VB2 (Cmmm) by GGA-PBEsol => lattice constant a 2.982 Å, lattice constant b 5.164 Å, lattice constant c 2.986 Å, density 5.241 g/cm³, mean distance to the nearest neighbour 1.907 Å, mean distance from V to its 12 nearest neighbours 2.279 Å [observed: VB2 (AlB2 type, P6/mmm): density = 5.1 g/cm³ (X-ray density)]
PbSnO2 (Pmma) by MACE-MPA-0 (machine-learned potential) (remark: doubtful: it includes the strain energy of another functional's geometry) => energy of formation -1.34 eV per atom
Heusler LuCu2In (Fm-3m) by GGA-PBEsol => density of states within about 0.4 eV of the Fermi level 0.336 states/eV per atom, Drude plasma energy (mean over directions) 5.280 eV, resistivity times mean free path, ρλ (mean over directions) 13.16 10⁻¹⁶ Ω m²
ordered InP$_{0.5}$As$_{0.5}$ (R$\bar{3}$m, rhombohedral) by PET-OMat-S (machine-learned potential) => shear modulus (Hill average) 27.82 GPa, Young's modulus (Hill average) 72.24 GPa, elastic constant C11 96.58 GPa, elastic constant C12 37.55 GPa, elastic constant C13 45.16 GPa, elastic constant C33 87.62 GPa
F$_2$Sn (Fm$\bar{3}$m, cubic) by GGA-PBEsol => volume 16.2 Å³ per atom [observed: F2Sn (P212121): volume = 18.11 Å³/atom (diffraction)]
Al$_5$InN$_6$ (P31m, trigonal), (10$\bar{1}$0) surface plane, 4.8 Å film by r2SCAN meta-GGA (remark: doubtful: it includes the strain energy of another functional's geometry) => surface energy 2.41 J/m²
A15 SnZr$_3$, neutral Zr vacancy, 32-atom cell by GGA-PBEsol => mean outward shift of the defect site's first shell of neighbours -0.012 Å, largest shift of a host atom 0.256 Å
CaCdZn2Br8 (P-1) by PBE+D3(BJ) => density 4.606 g/cm³, mean distance to the nearest neighbour 2.682 Å, lattice constant a 6.644 Å, lattice constant b 7.776 Å, lattice constant c 7.876 Å, mean distance from Cd to its 6 nearest neighbours 2.793 Å
ferroelectric orthorhombic O$_2$Zr by GGA-PBE => volume 11.6 Å³ per atom [observed: volume = 11.28 Å³/atom (diffraction)]
ordered Sc$_{0.5}$Al$_{0.5}$N (P4/mmm, tetragonal) by HSE06 hybrid DFT => calculated widest gap near the Fermi level 1.802 eV, calculated gap between filled and empty levels 1.802 eV
ordered Zn$_{0.5}$Hg$_{0.5}$Te (R3m, rhombohedral), (11$\bar{2}$0) surface plane, 4.5 Å film by r2SCAN+rVV10 => electron affinity 3.63 eV
ZrN (P63/mmc), neutral N vacancy, 36-atom cell, Zr-rich by MACE-MPA-0 (machine-learned potential) => defect formation energy -0.40 eV
Cd$_2$MgO$_4$Zn (P3m1, trigonal), Sb-for-Cd substitution (site 1 of 2), 1 in 8 by GGA-PBEsol => calculated widest gap near the Fermi level 0.611 eV, calculated gap between filled and empty levels 0.000 eV
RuNbO4 (Cmmm), (100) surface, 6.5 Å film by GGA-PBEsol => surface energy 1.08 J/m²
TaW$_2$ (Fmmm, orthorhombic), (001) surface plane, 6.7 Å film by MACE-MPA-0 (machine-learned potential) => surface energy 3.33 J/m²
Al$_3$CuPt (P3m1, trigonal) by r2SCAN meta-GGA => density of states within about 0.4 eV of the Fermi level 0.188 states/eV per atom
AsMn$_2$PS$_6$, atomically thin sheet by BLYP (remark: doubtful) => ionization potential 4.65 eV
HfO$_{16}$Si$_2$Zr$_5$ (I$\bar{4}$m2, tetragonal) by r2SCAN meta-GGA => mean electron mass 2.70 electron masses
Si$_2$TaTi (Immm, orthorhombic), Sb-for-Si substitution, under +1% of biaxial strain in the (010) plane (on the ordered crystal's own axes), 1 in 16 by GGA-PBEsol (remark: doubtful: it includes the strain energy of another functional's geometry) => substitution energy 1.29 eV
Au$_9$Cd$_3$PbSn$_2$ (R3, rhombohedral) by MACE-MPA-0 (machine-learned potential) => elastic Debye temperature 106.0 K
NbO$_4$Ti (I$\bar{4}$m2, tetragonal), (100) surface plane, 7.8 Å film by GGA-PBEsol => mean distance to the nearest neighbour 1.879 Å, distance between the film's outermost nuclei 6.214 Å, shortest distance between two atoms 1.783 Å
Bi$_5$SbTe$_6$ (P3m1, trigonal) by optB88-vdW => calculated gap between filled and empty levels 0.133 eV
GeSiTaTi (Cm, monoclinic), (010) surface plane, 3.6 Å film by optB86b-vdW => work function 4.17 eV
Ni$_3$Sn$_4$ (C2/m, monoclinic), (001) surface plane, 15.3 Å film by GGA-PBE => surface energy 0.85 J/m²
AlN (Fm$\bar{3}$m, cubic), (110) surface plane, 7.2 Å film by PBE+D3(BJ) => surface energy 3.90 J/m²
Al$_3$Ga$_4$InN$_8$ (R$\bar{3}$m, rhombohedral) by PET-OMat-S+D3(BJ) (machine-learned potential) => bulk modulus 223 GPa
Ag$_2$AsCd$_2$O$_8$P (Amm2, orthorhombic) by HSE06@PBE => calculated band gap 2.18 eV
AlC$_2$Ti$_3$ (P6$_3$/mmc, hexagonal), N-for-C substitution, 1 in 16 by GGA-PBE => lattice constant a 3.077 Å, lattice constant c 18.61 Å, mean distance from the doped site to its 6 nearest neighbours 2.127 Å, change in volume per atom -0.419 %
GaIn$_3$SSe$_2$Te (P31m, trigonal) by r2SCAN+D4 (remark: doubtful: it includes the strain energy of another functional's geometry) => energy of formation -0.60 eV per atom
CGeSi$_4$ (P3m1, trigonal) by PET-MAD-S 1.6 (machine-learned potential) => energy of formation 0.30 eV per atom
BiMn (P6$_3$/mmc, hexagonal) by GGA-PBEsol => density of states within about 0.4 eV of the Fermi level 0.669 states/eV per atom, spin polarisation near the Fermi level -17.54 %, largest spin moment on one atom 3.217 μB [observed: ordered moment = 3.9 μB (for Mn, at 5 K, by neutron diffraction, on a single crystal)]
Fe$_2$O$_6$ScTi (R3, rhombohedral) by GGA-PBE (remark: not the ground state) => volume 10.9 Å³ per atom